Calculated properties

We ran r2SCAN on titanium(IV) oxide (No. 180) and found that its mean atomic volume is 19.7 Å3/atom. In experiments on TiO2 (P42/mnm), the volume is 10.39 Å³/atom (300 K, diffraction).
We ran PBEsol on LaCuSTe (No. 166) and found that its electron band mass is 0.26 m_e.
When NiWO4 (P2/c) (spins up-up-down-down) is calculated with HSE06, the computed band-gap energy is 3.74 eV. Experimentally, NiWO4 (monoclinic wolframite, P2/c) has a band gap of 3.0 eV (powder, 300 K, optical absorption).
When ZrCo7 (P-6m2) (on the lattice of TiCo7) is calculated with PBEsol, the net magnetic moment μ is 0.99 μ_B/atom.
When KSbF4 (No. 5) is calculated with SevenNet-0 (machine-learned potential), the minimum optical phonon frequency ω_min at the Γ point (imaginary modes negative) is 36.81 cm⁻¹.
We ran r2SCAN on Ni5Sn (No. 12) (ferromagnetic configuration) and found that its a is 7.973 angstrom, its b-axis length is 3.639 angstrom, its unit cell dimension c is 5.161 angstrom, its theoretical density is 9.569 g/cm³, its ⟨d_NN⟩ is 2.464 angstrom and its interaxial angle β in the conventional cell is 107.2 °.
When LiLu2FeO6 (No. 148) (uud spin arrangement) is calculated with HSE06, the computed band-gap energy is 2.53 eV.
When Al4BN4As (No. 160) is calculated with PBEsol, the mean atomic volume is 11.4 Å3/atom.